| Formula | Space group | Case | Theory | Result | expt. |
|---|---|---|---|---|---|
| Fe4Co4N | I4/mmm | +3.6% shear strain between [110] and [001] | PBEsol | near-Fermi-level density of states (DOS, window half-width ≈ 0.2 eV) 1.006 states/eV per atom; spin polarization near E_F -52.07 %; highest spin magnetic moment among all atomic sites 2.425 Bohr magnetons; strain energy per atom 4.123 meV/atom; σ_shear 3.588 GPa | - |
| C4H5BrN2O | P-1 | - | rVV10 | volume 10.8 A^3/atom | volume = 11.53 Å³/atom (293 K, diffraction) |
| CuRuW | I4mm | (110)-plane biaxial strain: +2% | r²SCAN | near-Fermi-level density of states (DOS, window half-width ≈ 0.2 eV) 0.911 states/eV per atom; average Fermi velocity 2.147 10⁵ m/s; strain energy per atom 16.84 meV/atom; avg. in-plane stress (+ = tension) 9.511 GPa | - |
| Ge6SnSSe6 | R3m | - | PBEsol | calculated density 5.694 g/cm3; average nearest-neighbor distance ⟨d_NN⟩ 2.682 angstrom; lattice parameter a 3.930 angstrom; c 69.35 angstrom; avg. NN distance at the Ge site (6 neighbors) 2.789 angstrom | - |
| Be2Hg2MgTe5 | I-4m2 | - | PET-OMat-S (machine-learned potential) | elastic stiffness constant C44 22.22 GPa; ν_VRH 0.312; polycrystalline P-wave velocity 3.304 km/s; shear sound speed (polycrystalline) 1.728 km/s; θ_D^el 184.8 K | - |
| AlPt4Fe3 | Pmmm | - | PET-OMat-S (machine-learned potential) | volume 13.4 A^3/atom | - |
| BiSbTe3 | - | isolated sheet, +4% uniaxial strain along the shortest lattice vector, other dimensions fixed | PET-OMat-S (machine-learned potential) | strain energy per atom 7.932 meV/atom; σ_2D (uniaxial, tensile positive) 1.835 N/m | - |
| GeSbTe3 | R3m | +4.5% biaxial strain in the (0001) plane | rev-vdW-DF2 | calculated band gap 0.00 eV | - |